Simulation summary

Compound, Space group, System, Theory, Remark, ΔE_f [eV/atom], measured
MgCdZnHgSe4, "Pmm2, no. 25", superlattice period 1 + 1, DFT (PBEsol), -, -0.64, -
PtPdNiAl, Pmmm, -, DFT (PBEsol), -, -0.62, -
NbAgIrCu, "Pmmm, no. 47", -, mBEEF, doubtful: it includes the strain energy of another functional's geometry, 0.10, -
EuHCl, P4/nmm, -, DFT (r2SCAN), -, -1.78, -
HfPd, P4/nmm, -, hybrid DFT (HSE06), -, -0.73, HfPd (Cmcm): formation enthalpy -134.8 kJ/mol (high-temperature mixing calorimetry at 1400 K)
tungsten disulphide (WS2), "R-3m, no. 166", -, r2SCAN+D3(BJ), -, -0.67, "WS2 (C7, P63/mmc): formation enthalpy -259.4 kJ/mol (298.15 K)"
BaHgGe, P63/mmc, -, MS2, doubtful: it includes the strain energy of another functional's geometry, -0.60, -
Ca4LaLuGe2N2, P4/mmm, 2 + 2 superlattice, LAK, doubtful: it includes the strain energy of another functional's geometry, -0.98, -